formula; space group; system; experiment; method; remark; result
Se2 Sn1 Te2 Zr1; P2/m; -; -; DFT-LDA; -; "near-Fermi-level density of states (DOS, window half-width ≈ 0.2 eV) 0.370 states/eV per atom; Voigt–Reuss–Hill shear modulus 13.96 GPa; Young's modulus (Voigt–Reuss–Hill average) 37.03 GPa; Voigt-Reuss-Hill Poisson ratio ν_VRH 0.327"
Br5 Cs2 O1 W1; I4mm; -; -; r²SCAN+rVV10; doubtful: a missing or small moment may come from starting with too little spin, or none; near-Fermi-level density of states (DOS, window half-width ≈ 0.2 eV) 0.463 states/eV per atom
Hf1 Pd1 Sb1; P-62m; ε_biax = -0.5% in the (0001) plane; -; HSE; -; near-Fermi-level density of states (DOS, window half-width ≈ 0.2 eV) 0.645 states/eV per atom
Cd7 Sn2; P-31m; -; -; r²SCAN; -; near-Fermi-level density of states (DOS, window half-width ≈ 0.2 eV) 0.320 states/eV per atom
Cr1 Rh3; Pm-3m; ε_biax = -1% in the (001) plane; -; GGA-PBEsol; -; "near-Fermi-level density of states (DOS, window half-width ≈ 0.2 eV) 0.893 states/eV per atom; mean Fermi velocity ⟨v_F⟩ 5.001 10⁵ m/s; electron spin polarization in an energy window around E_F 39.20 %; maximum local spin moment 1.631 μB; spin-orbit-induced magnetic anisotropy energy (positive for an easy axis) 0.005 meV per atom; volumetric magnetocrystalline anisotropy K_mc (positive for easy axis, negative for easy plane) 0.057 MJ/m³"
Al4 As1 Ga1 N4; I-4m2; +3% axial strain along [001] at fixed cross-section; -; r²SCAN+rVV10; -; "near-Fermi-level density of states (DOS, window half-width ≈ 0.2 eV) 0.108 states/eV per atom; strain energy E_s 7.689 meV per atom; tension-positive uniaxial stress 6.613 GPa"
KHfS2; R-3m; -; -; GGA-PBEsol; -; "near-Fermi-level density of states (DOS, window half-width ≈ 0.2 eV) 0.356 states/eV per atom; mean Fermi velocity ⟨v_F⟩ 5.852 10⁵ m/s; Voigt–Reuss–Hill shear modulus 40.50 GPa; Young's modulus (Voigt–Reuss–Hill average) 100.5 GPa; single-crystal elastic constant C11 126.2 GPa; single-crystal elastic constant C12 31.36 GPa"
ZrNi4Zn2Ge; P4/mmm; -; -; GGA-PBEsol; -; "near-Fermi-level density of states (DOS, window half-width ≈ 0.2 eV) 0.589 states/eV per atom; Voigt–Reuss–Hill shear modulus 47.00 GPa; Young's modulus (Voigt–Reuss–Hill average) 128.9 GPa; single-crystal elastic constant C11 266.1 GPa; single-crystal elastic constant C12 81.43 GPa; single-crystal elastic constant C13 155.7 GPa"
Ba2NiOsO6; Fm-3m; -; ordered moment 2.13 μB (for Ni, 5 K, neutron powder diffraction in 45 kOe); r²SCAN; -; "near-Fermi-level density of states (DOS, window half-width ≈ 0.2 eV) 0.484 states/eV per atom; electron spin polarization in an energy window around E_F 100 %; maximum local spin moment 1.750 μB"
Zr2Al2C3; C2/m; -; -; GGA-PBEsol; -; near-Fermi-level density of states (DOS, window half-width ≈ 0.2 eV) 0.324 states/eV per atom
Mo6 Ta2 W1; C2/m; -; -; GGA-PBEsol; -; near-Fermi-level density of states (DOS, window half-width ≈ 0.2 eV) 0.502 states/eV per atom
Ge1 Ir3 La4; Pmm2; -; -; DFT-LDA; -; near-Fermi-level density of states (DOS, window half-width ≈ 0.2 eV) 0.622 states/eV per atom